DFT results

r2SCAN+rVV10 run on orthorhombic MnBrCl (Pmmn) finished: volume = 28 Å³ per atom
r2SCAN+rVV10 run on beta-lead(II) oxide (Pbcm) finished: volume = 19 Å³ per atom [observed: volume 19.08 Å³/atom (diffraction)]
HSE06 run on orthorhombic SnTi2O6 (Fddd) finished: volume = 12 Å³ per atom
r2SCAN+rVV10 run on Th13O14Te12 (P-3m1) finished: volume = 25 Å³ per atom
r2SCAN+rVV10 run on Cs3InSb2 (Ibam) finished: volume = 46 Å³ per atom
HSE06 run on monoclinic V7NbGaGd7O32 (Cm) finished: volume = 13 Å³ per atom
r²SCAN run on tetragonal Pd3Te (I-4) finished: volume = 17 Å³ per atom
r2SCAN+rVV10 run on AgCu2NbTe4 (P-42m) finished: volume = 28 Å³ per atom
r²SCAN run on hexagonal CsBC8 (P63/mmc) finished: volume = 15 Å³ per atom
r2SCAN+rVV10 run on trigonal RhInCs2Te2Se2 (P-3m1) finished: volume = 30 Å³ per atom
r2SCAN+rVV10 run on GaTa4Se9 (P3m1) finished: volume = 30 Å³ per atom
r²SCAN run on hexagonal Nb2Zr4C5As (P63/mmc) finished: volume = 13 Å³ per atom
r2SCAN+rVV10 run on hexagonal ordered AlSb0.25As0.75 (P63mc) finished: volume = 24 Å³ per atom
r²SCAN run on tetragonal ZrHfAs (I4/mmm) finished: volume = 19 Å³ per atom
r2SCAN+rVV10 run on cubic Ga2IrNi (Fm-3m) finished: volume = 13 Å³ per atom
r²SCAN run on triclinic Os4La5Sr7O24 (P1) finished: volume = 15 Å³ per atom